First-principles data

| crystal | space group | case | method | remark | theoretical bandgap energy [eV] | expt. |
|---|---|---|---|---|---|---|
| SrHfBi2Sb4 | P4/mmm | - | PBEsol | - | 0.0 | - |
| Ba2ZrSnO6 | P4/mmm | - | PBEsol | - | 2.9 | BaZr0.5Sn0.5O3 (alloy, Pm-3m): band gap = 4.2 eV (UV-vis diffuse reflectance at room temperature) |
| Sr2HfSnO6 | P4/mmm | - | PBEsol+SOC | - | 2.7 | - |
| CdHfO3 | R3c | - | B3LYP | - | 4.5 | - |
| NaLi2CuTiSe4 | P-42m | - | HSE06 | - | 2.6 | - |
| WS2 | P6_3/mmc | biaxial ε∥ = +1.6%, (0001) plane | GW (G0W0 from LDA) | - | 1.3 | unstrained WS2 (2H, P63/mmc): band gap = 1.35 eV |
| sarcopside-type Ni3P2O8 | - | - | HSE06 | - | 5.0 | band gap = 4.74 eV (powder, diffuse reflectance) |
| cubic SrTiO3 | - | +1.2% [111] uniaxial strain | GW (G0W0 from PBEsol) | - | 3.3 | unstrained SrTiO3 (Pm-3m): band gap = 3.2 eV (bulk) |
| Ta3VO10 | Pm | - | PBE | - | 1.0 | - |
| epsilon-Fe | - | +3% strain along the [11-20] axis, no transverse cell relaxation | AM05 | doubtful | 0.0 | unstrained Fe (Im-3m): band gap = 0 eV (a metal, no gap) |
| HgAlO2 | R-3m | - | r2SCAN+D3(BJ) | - | 0.0 | - |
| WMo3S6Se2 | Cm | 1.5 GPa | HSE06@PBE | - | 1.2 | - |
| Na3Cl2I | P-6m2 | - | HSE06@PBE | - | 3.5 | - |
| CuCsClI | P4/mmm | - | HSE06 | - | 1.8 | - |
| WMoS4 | P-3m1 | -3% biaxial strain in the (0001) plane, other dimensions held | PBE0@PBE | - | 1.9 | unstrained WMoS4 (alloy, P63/mmc): band gap = 1.4 eV (photoluminescence at ambient conditions) |
| InBSb2 | P3m1 | - | RPBE+D3 | - | 0.0 | - |
| Au2ZnSiS4 | I-42m | - | HSE06 | - | 1.4 | - |
| Fe2CoNi | Fm-3m | - | r2SCAN | - | 0.0 | - |
| Al2NP | P3m1 | - | HSE06+D3(BJ) | - | 0.2 | - |
| 2H-AlP | - | biaxial ε∥ = -3.6%, (11-20) plane | r2SCAN | - | 1.5 | unstrained AlP (sphalerite, F-43m): band gap = 2.5 eV (298 K) |
| Ta2NbVO10 | Pm | +1% [100] uniaxial strain | r2SCAN | - | 1.8 | - |
| SnSi2GeO8 | C2 | +1.2% uniaxial strain along [010] | HSE06 | - | 5.3 | - |
| Sr2ZrPbO6 | Fm-3m | - | HSE06@PBE | - | 4.5 | - |
| In3AlN4 | Pm | -3% biaxial strain in the (001) plane | PBEsol+D3(BJ) | - | 0.5 | - |